First-principles data

1. CaZrPt$_6$ (P4/mmm, no. 123), neutral Ca vacancy, 32 atoms per supercell: PBE electronic DOS in a window of about ±0.4 eV centered on the Fermi energy 0.734 states/eV per atom
2. AgCuS (Cmcm): r2SCAN length of lattice vector a 3.935 Å, b-axis lattice constant 6.767 Å, c lattice constant 8.261 Å, density 6.145 g/cm³, mean NN distance 2.317 Å, shortest interatomic contact 2.256 Å; vs expt.: a = 4.06, b = 6.66, c = 7.99 Å (diffraction, on the paper's own axes), density = 6.194 g/cm³ (stromeyerite, X-ray density)
3. MgZn$_3$O$_4$ (Cmc2$_1$, no. 36): r2SCAN E$_f$ -1.98 eV/atom
4. Cu$_2$O (dicopper oxide) (Pn-3m, no. 224), F incorporated on the O sublattice, 1 out of 8: SevenNet-l3i5 (machine-learned potential) ΔE$_{sub}$ 0.63 eV
5. In$_3$Ga$_2$P$_2$As$_3$(11-20) slab (R3m, no. 160), 4.2 Å slab: PBE mean NN distance 2.453 Å, slab thickness between the outermost nuclei 2.917 Å, shortest interatomic contact 2.317 Å
6. WMoN$_2$ (P-3m1, no. 164): PBEsol mean atomic volume 9.9 Å^3/atom
7. InYAl2N4 (P-42m), C substituting for N, 6.25% C: PBE total spin magnetic moment of the cell 1 μ_B, maximum site-projected spin moment 0.553 μ_B
8. ZrO2, (100) film, about 7 Å thick: HSE06@PBE calculated bandgap 5.45 eV
9. Be$_2$Zn$_3$CdTe$_6$ (P1, no. 1): PBEsol E$_f$ -0.36 eV/atom
10. Mg$_4$ZnO$_5$ (R-3m, no. 166), N incorporated on the O sublattice (site 3 of 3), 1 out of 20: HSEsol calculated largest gap near E$_F$ 3.240 eV, calculated E$_{LUMO}$ − E$_{HOMO}$ 0.000 eV, total spin magnetic moment of the cell 1 μ_B, maximum site-projected spin moment 0.562 μ_B
11. Co (cobalt metal) (Fm-3m, no. 225), (001)-oriented surface, 5.2 Å slab: PBE calculated bandgap 0.00 eV; vs expt.: bulk Co (A1, Fm-3m): band gap = 0 eV (metallic, no gap)
12. Sc$_3$Zr$_3$FeTe$_2$ (Amm2, no. 38): MACE-MPA-0 (machine-learned potential) bulk modulus 75 GPa
13. MnCuInAl(110) slab (P4mm, no. 99), 4.2 Å slab: PBE net magnetization 0.86 μB/atom
14. MnP$_2$GeSe$_6$ (C2, no. 5): rev-vdW-DF2 length of lattice vector a 6.471 Å, b-axis lattice constant 11.24 Å, c lattice constant 7.021 Å, density 4.518 g/cm³, mean NN distance 2.337 Å, β angle of the conventional unit cell 107.3 °
15. orthorhombic silicon monophosphide, sheet, 1-layer: rev-vdW-DF2 electron affinity 4.09 eV
16. Fe$_2$O$_3$ (iron sesquioxide) (R-3c, no. 167), (0001)-oriented surface, 8.9 Å slab: PBE maximum site-projected spin moment 3.226 μ_B
17. TiS (titanium(II) sulfide) (P-6m2, no. 187), (11-20)-oriented surface, 6.5 Å slab: BLYP (remark: doubtful: it includes the strain energy of another functional's geometry) surface energy γ 1.15 J/m²
18. TiVGe$_2$Si$_2$(100) slab (C2, no. 5), 6.2 Å slab: LDA (remark: doubtful: it includes the strain energy of another functional's geometry) surface energy γ 1.97 J/m²
19. PtNiGe2 (Pmc21): PBEsol mean atomic volume 14.8 Å^3/atom
20. TaNbAl$_6$(010) slab (C2/m, no. 12), 9.6 Å slab: PET-OMat-S (machine-learned potential) surface energy γ 1.92 J/m²
21. ZnCdRh$_4$O$_8$ (F-43m, no. 216): PBEsol length of lattice vector a 8.641 Å
22. TiVCo$_4$Sn$_2$ (P4/mmm, no. 123): MACE-MPA-0 (machine-learned potential) ΔE$_{mix}$ vs. Fm-3m VCo$_2$Sn and Fm-3m TiCo$_2$Sn 0.701 meV/atom
23. AuSn, (10-10) film, roughly 8 Å in thickness, outermost Sn sites occupied by Cu: revPBE electronic DOS in a window of about ±0.2 eV centered on the Fermi energy 0.298 states/eV per atom
24. SnSiO$_4$ (P2$_1$, no. 4), Bi incorporated on the Sn sublattice, 1 out of 4: r2SCAN total spin magnetic moment of the cell 1 μ_B, maximum site-projected spin moment 0.204 μ_B